DFT (PBE) predicts that tetragonal BaHfZn2 [P4/mmm] has an average DOS within approximately ±0.2 eV of the Fermi level of 0.627 states/eV per atom and an average Fermi velocity of 4.122 10⁵ m/s.
DFT-LDA gives ZrWS4 [P-6m2] (+1% biaxial strain in the (0001) plane) (remark: doubtful: the average over energy may be far from the value at the Fermi level itself, and can even change the other way) an average DOS within approximately ±0.2 eV of the Fermi level of 0.215 states/eV per atom.
DFT (PBEsol) gives CoAg [P4mm] an average DOS within approximately ±0.2 eV of the Fermi level of 0.994 states/eV per atom, a near-EF spin polarization of -67.92 % and a maximum atom-resolved spin moment of 1.719 μB.
DFT (PBEsol) predicts that tetragonal AgLiCuS2 [I-4m2] has an average DOS within approximately ±0.2 eV of the Fermi level of 0.552 states/eV per atom.
DFT (r2SCAN) gives orthorhombic FeCoB2 [Pmn21] an average DOS within approximately ±0.2 eV of the Fermi level of 0.445 states/eV per atom, a near-EF spin polarization of -50.76 % and a maximum atom-resolved spin moment of 1.864 μB.
DFT (PBEsol) gives ScNi3 [Pm-3m] (on the lattice of ScPt3) an average DOS within approximately ±0.2 eV of the Fermi level of 1.154 states/eV per atom, an average Fermi velocity of 1.878 10⁵ m/s, a near-EF spin polarization of -55.37 %, a G_VRH of 36.87 GPa, a VRH-averaged elastic modulus E of 87.16 GPa and a C11 of 84.49 GPa.
SCAN gives YAgGe [P-62m] (-3% uniaxial strain along [11-20], other dimensions held) (remark: doubtful: the k-mesh, or the interpolation on it, may be too coarse) an average DOS within approximately ±0.2 eV of the Fermi level of 0.122 states/eV per atom.
WC predicts that CaF2-type PtAl2 has an average DOS within approximately ±0.2 eV of the Fermi level of 0.393 states/eV per atom, an average Fermi velocity of 9.945 10⁵ m/s, a G_VRH of 39.30 GPa, a VRH-averaged elastic modulus E of 107.1 GPa, a C11 of 176.2 GPa and a C12 of 106.4 GPa.
PBE+D3(BJ) gives hexagonal Na2BaSnO4 [P-6m2] an average DOS within approximately ±0.2 eV of the Fermi level of 0.098 states/eV per atom.
PBEsol+SOC gives tetragonal SiIn [I-4m2] an average DOS within approximately ±0.2 eV of the Fermi level of 0.496 states/eV per atom and an average Fermi velocity of 10.14 10⁵ m/s.
DFT (r2SCAN) predicts that orthorhombic TaWN2 [Pmm2] ((100) biaxial strain, ε = -3%) has an average DOS within approximately ±0.2 eV of the Fermi level of 0.382 states/eV per atom and an average Fermi velocity of 5.644 10⁵ m/s.
DFT (PBEsol) gives tetragonal CuRhAl2 [P4/mmm] (at a pressure of 12 GPa) an average DOS within approximately ±0.2 eV of the Fermi level of 0.268 states/eV per atom and an average Fermi velocity of 7.690 10⁵ m/s.
SCAN predicts that cubic V6SiAs [Pm-3] (-0.5% strain applied along the [001] axis) has an average DOS within approximately ±0.2 eV of the Fermi level of 0.977 states/eV per atom.
WC predicts that cubic ZrN has an average DOS within approximately ±0.2 eV of the Fermi level of 0.329 states/eV per atom and an average Fermi velocity of 10.29 10⁵ m/s.
PBE+D3(BJ) gives trigonal TiWS3Se [P3m1] ((0001) biaxial strain, ε = +1.5%) (remark: doubtful) an average DOS within approximately ±0.2 eV of the Fermi level of 0.290 states/eV per atom.
DFT (r2SCAN) gives tetragonal Ag3CuNi2Sn2 [P-4m2] ((001) biaxial strain, ε = +1.6%) an average DOS within approximately ±0.2 eV of the Fermi level of 0.401 states/eV per atom.
DFT (PBE) predicts that a two-dimensional (2D) nanosheet of NbMoS3Se (uniaxial ε = +1.5% along the shortest lattice translation) has an average DOS within approximately ±0.2 eV of the Fermi level of 0.454 states/eV per atom, a strain-induced change in total energy of 2.239 meV/atom and a σ2D (uniaxial, tensile positive) of 1.473 N/m.
WC gives GaB2N2Sb [P3m1] an average DOS within approximately ±0.2 eV of the Fermi level of 0.158 states/eV per atom.
DFT (PBEsol) gives orthorhombic Ta3WVC5 [Imm2] ((001) biaxial strain, ε = +1%) an average DOS within approximately ±0.2 eV of the Fermi level of 0.459 states/eV per atom, a strain-induced change in total energy of 4.337 meV/atom and an average in-plane stress (σxx + σyy)/2 (tensile > 0) of 6.520 GPa.
Experiment gives SrFeO3 (Pm-3m) an ordered moment of 2.7 μB (cubic perovskite, for Fe, spiral order, near-stoichiometric oxygen). DFT (r2SCAN) gives cubic perovskite SrFeO3 [Pm-3m] an average DOS within approximately ±0.2 eV of the Fermi level of 0.171 states/eV per atom, a near-EF spin polarization of -1.35 % and a maximum atom-resolved spin moment of 3.281 μB.
DFT (PBE) gives a two-dimensional (2D) nanosheet of HfZrSe2Te2 (-1.5% in-plane biaxial strain) an average DOS within approximately ±0.2 eV of the Fermi level of 0.253 states/eV per atom, a strain-induced change in total energy of 4.553 meV/atom and a mean in-plane stress (σxx + σyy)/2 (negative in compression) of -1.059 N/m.
DFT (PBEsol) gives rhombohedral HfZr2Ti2N5 [R-3m] (+2% [0001] uniaxial strain, lateral dimensions fixed) an average DOS within approximately ±0.2 eV of the Fermi level of 0.365 states/eV per atom, a strain-induced change in total energy of 5.858 meV/atom and a uniaxial tensile stress (negative in compression) of 8.980 GPa.
optB86b-vdW gives rhombohedral MnNi [R-3m] (lattice fixed to that of RuNi) an average DOS within approximately ±0.2 eV of the Fermi level of 1.894 states/eV per atom, an average Fermi velocity of 2.287 10⁵ m/s, a near-EF spin polarization of -8.94 % and a maximum atom-resolved spin moment of 2.575 μB.
DFT (PBE) predicts that monoclinic TaTiPd2Si4 [Pm] (at a pressure of 2.5 GPa) has an average DOS within approximately ±0.2 eV of the Fermi level of 0.364 states/eV per atom.
GFN1-xTB (tight binding) gives orthorhombic PbSiGe6 [Amm2] (remark: doubtful: the k-mesh, or the interpolation on it, may be too coarse) an average DOS within approximately ±0.2 eV of the Fermi level of 0.061 states/eV per atom.
Measurements on HfN (Fm-3m) find a shear modulus of 202 GPa (cubic), a Young's modulus of 411 GPa (rock salt), a C11 of 679 GPa (rock salt) and a C12 of 119 GPa (295 K, neutron scattering). MS2 gives B1 HfN an average DOS within approximately ±0.2 eV of the Fermi level of 0.296 states/eV per atom, an average Fermi velocity of 11.14 10⁵ m/s, a G_VRH of 168.1 GPa, a VRH-averaged elastic modulus E of 423.7 GPa, a C11 of 646.9 GPa and a C12 of 118.6 GPa.
DFT-LDA predicts that A15 Ta3Ge [Pm-3n] has an average DOS within approximately ±0.2 eV of the Fermi level of 1.094 states/eV per atom.
DFT (PBEsol) gives tetragonal Sr2MnFeO6 [P4/mmm] (shear strain of +1.5% between the [110] and [001] directions) an average DOS within approximately ±0.2 eV of the Fermi level of 0.275 states/eV per atom, a near-EF spin polarization of 32.20 %, a maximum atom-resolved spin moment of 2.791 μB, a strain-induced change in total energy of 0.858 meV/atom and a τ of 1.692 GPa.
PBE+D3(BJ) gives AuSbTe2 [R3m] (-1.5% biaxial strain in the (0001) plane) an average DOS within approximately ±0.2 eV of the Fermi level of 0.600 states/eV per atom and an average Fermi velocity of 8.015 10⁵ m/s.
optB88-vdW gives hexagonal RuAsI [P-6m2] an average DOS within approximately ±0.2 eV of the Fermi level of 1.167 states/eV per atom.
DFT (PBEsol) gives rhombohedral Hg2SeTe [R-3m] (lattice fixed to that of Pb2SeTe) an average DOS within approximately ±0.2 eV of the Fermi level of 0.750 states/eV per atom and an average Fermi velocity of 4.852 10⁵ m/s.
DFT-LDA gives orthorhombic Sn2PbSi [Pmm2] ((001) biaxial strain, ε = -0.75%) (remark: doubtful) an average DOS within approximately ±0.2 eV of the Fermi level of 0.053 states/eV per atom.